face-centered cubic gold; EAM (force field); isotropic shear modulus μ (Hill approximation): 30.74 GPa; modulus of elasticity (Hill average): 87.28 GPa; elastic stiffness constant C11: 202.9 GPa; elastic stiffness constant C12: 169.7 GPa; elastic stiffness constant C44: 46.39 GPa; polycrystalline Poisson's ratio ν (Hill average): 0.419; vs observed: shear modulus 27 GPa, Young's modulus 78 GPa (isotropic), C11 186 GPa (fcc, single crystal, 298 K), C12 161 GPa (single crystal, 298 K), C44 42 GPa (fcc), Poisson's ratio 0.412 (from Voigt-averaged single-crystal constants)
zinc-blende SiGe; RPBE; isotropic shear modulus μ (Hill approximation): 53.99 GPa; modulus of elasticity (Hill average): 128.7 GPa; elastic stiffness constant C11: 124.4 GPa; elastic stiffness constant C12: 42.29 GPa; elastic stiffness constant C44: 64.88 GPa